Computed values

| formula | symmetry | case | theory | remark | result | expt. |
|---|---|---|---|---|---|---|
| Zr₂WSi₂ | No. 127 | V_Zr⁰ defect, 30-atom supercell | DFT-r2SCAN | - | mean outward shift of the defect site's first shell of neighbours -0.126 Å; largest shift of a host atom 0.203 Å | - |
| Ag₅In₂Sn | No. 47 | Zn_In defect, x_Zn = 12.5% | r2SCAN+SOC | - | density of states within about 0.4 eV of the Fermi level 0.294 states/eV per atom | - |
| scheelite YLF | - | (001)-oriented surface, t_film = 8.0 Å | r2SCAN+SOC | - | ionization energy 9.19 eV | - |
| Mg₂SeTe | No. 123 | - | SevenNet-0 (machine-learned potential) | without LO-TO splitting | highest zone-center phonon frequency 212 cm-1 | - |
| Bi₂OS₂ | No. 129 | P_S defect (1-fold site), x_P = 5% | HSE06+D3(BJ) | doubtful | calculated widest gap near the Fermi level 0.573 eV | undoped Bi2OS2 (tetragonal layered, CeOBiS2 type, P4/nmm): band gap = 0.99 eV (powder, diffuse reflectance) |
| CdZn₂S₃ | No. 160 | Sb_Zn defect (site 1 of 2), 1 out of 8 | B1WC | - | calculated widest gap near the Fermi level 0.630 eV; calculated gap between filled and empty levels 0.477 eV; net spin moment of the cell 0.999 μB; largest spin moment on one atom 0.466 μB | - |
| Zr₂TiSn₂Se₁₀ | No. 156 | Sb_Sn defect (site 1 of 2), 1 out of 6 | r2SCAN+rVV10 | - | calculated gap between filled and empty levels 0.000 eV | - |
| Co₂PtNi₃ | No. 166 | (0001)-oriented surface, t_film = 18.5 Å | DFT-HSE06 | - | work function 4.43 eV | - |
| InSnBi | - | (100) film, about 9 Å thick, with Hg for the outermost In | DFT-HSE06 | - | calculated band gap 0.00 eV | - |
| monoclinic SrB<sub>2</sub>F<sub>8</sub> | C2/m, monoclinic | substitutional Zn on the B site, on 1 of 8 sublattice sites | MS0 | - | net spin moment of the cell 1 μB; largest spin moment on one atom 0.237 μB | - |
| KBiSSe | R3m | (11-20) surface, 4.2 Å film | DFT-r2SCAN | - | calculated smallest direct gap 2.646 eV | - |
| SnGeSe₂ | No. 8 | V_Ge⁰ defect (site 1 of 4), 48-site supercell, all Δμ = 0 relative to the elemental phases | PET-MAD-S 1.6 (machine-learned potential) | - | formation energy -0.32 eV | - |
| Ni₂GaP | No. 14 | (001)-oriented surface, t_film = 7.8 Å | DFT-r2SCAN | - | work function 4.71 eV | - |
| Ti2TaMn3 | P4/mmm | - | DFT-r2SCAN | - | formation energy -0.08 eV/atom | - |
| Sc₂TaNbO₈ | No. 71 | - | mBJ | - | hole mass (harmonic mean over directions) 2.304 m_e | - |
| inverse perovskite Ti₃InN | - | Fe_In defect, 1 out of 8 | DFT-r2SCAN | - | lattice constant a 4.170 Å; mean distance from the doped site to its 12 nearest neighbours 2.862 Å; change in volume per atom -0.830 % | - |
| Mn₃Ir | No. 221 | (111)-oriented surface, t_film = 6.2 Å | DFT-r2SCAN | - | calculated band gap 0.00 eV | bulk Mn3Ir (L12 (AuCu3 type), Pm-3m): band gap = 0 eV (metallic, no gap) |
| HfZrNb2N4 | P3m1 | - | DFT-r2SCAN | - | lattice constant a 3.063 Å; lattice constant c 11.04 Å | - |
| Na₂ZrTeO₆ | No. 148 | (11-20)-oriented surface, t_film = 8.3 Å | DFT-HSE06 | - | ionization energy 7.51 eV | - |
| Ni₂ZrGe₂ | No. 129 | Ga_Ge defect (5-fold site), 1 out of 16 | rev-vdW-DF2 | doubtful: it includes the strain energy of another functional's geometry | substitution energy 0.38 eV | - |
| TaIrCo | P63/mmc | - | DFT-HSE06 | - | formation energy -0.35 eV/atom | - |
| LaCu₂Ga₃ | No. 191 | Pb_Ga defect, 1 out of 18 | DFT-PBEsol | - | substitution energy 1.23 eV | - |
| Pd₃Ag | No. 65 | Cd_Pd defect (next to 4 Ag and 8 Pd), 1 out of 27 | SevenNet-l3i5 (machine-learned potential) | - | substitution energy -0.83 eV | - |
| wurtzite-stannite copper zinc germanium sulfide | - | Cl_S defect (site 1 of 3), 1 out of 16 | SOGGA11 | doubtful: it includes the strain energy of another functional's geometry | substitution energy 1.18 eV | - |
| double perovskite Ba₂YSbO₆ | No. 225 | Er_Y defect, 1 out of 4 | DFT-PBEsol | - | net spin moment of the cell 3 μB; largest spin moment on one atom 2.851 μB | - |
| Mo₂WAl₃O₁₂ | No. 12 | - | PBEsol+DMFT | - | largest lasting moment of a d shell in the paramagnet 0.310 μB; largest instantaneous moment of a d shell 1.580 μB; mass enhancement of the quasiparticles 1.483 | - |
| Hf₅ZrC₃N₃ | No. 156 | C_N⁰ defect (site 2 of 3), 36-site supercell, all Δμ = 0 relative to the elemental phases | MACE-MPA-0 (machine-learned potential) | - | formation energy 1.41 eV | - |
| Sn₃Si₁₁C₂ | No. 156 | - | DFT-HSE06 | - | density of states within about 0.4 eV of the Fermi level 0.064 states/eV per atom | - |
| DyAu₂Al₂ | No. 129 | - | PET-OMat-S (machine-learned potential) | - | elastic constant C44 35.43 GPa; Poisson's ratio (Hill average) 0.387; longitudinal speed of sound in a polycrystal 3.594 km/s; transverse speed of sound in a polycrystal 1.541 km/s; elastic Debye temperature 191.8 K | - |
| V₂Au₃ | No. 129 | Pd_Au defect (site 2 of 3), 1 out of 24 | DFT-PBEsol | not the ground state | density of states within about 0.4 eV of the Fermi level 0.984 states/eV per atom; spin polarisation near the Fermi level 30.56 %; net spin moment of the cell 14.64 μB; largest spin moment on one atom 1.533 μB | - |
| Ga₃AlAs₄ | No. 156 | N_As defect (site 6 of 8), 1 out of 24 | BEEF-vdW | doubtful: it includes the strain energy of another functional's geometry | substitution energy 0.89 eV | - |
| Fe₂Co₃Sb₄ | No. 8 | - | DFT-r2SCAN | - | net magnetic moment 0.84 μB/atom | - |